DFT results

formula & space group & system & experimental value & method & computed band gap [eV] \\
\hline
Ca3Mg3Gd2 & R-3m & - & - & PBEsol & 0.00 \\
WS2 & - & sheet & - & WC & 1.99 \\
Nb4VC5 & R-3m & +2% biaxial strain in the (11-20) plane, other dimensions held & - & PBEsol & 0.00 \\
CuPt-ordered GaP0.5As0.5 & - & +2.25% (0001) biaxial strain & unstrained GaP0.5As0.5 (alloy, F-43m): band gap 2.0 eV (300 K) & HSE06@PBE & 1.09 \\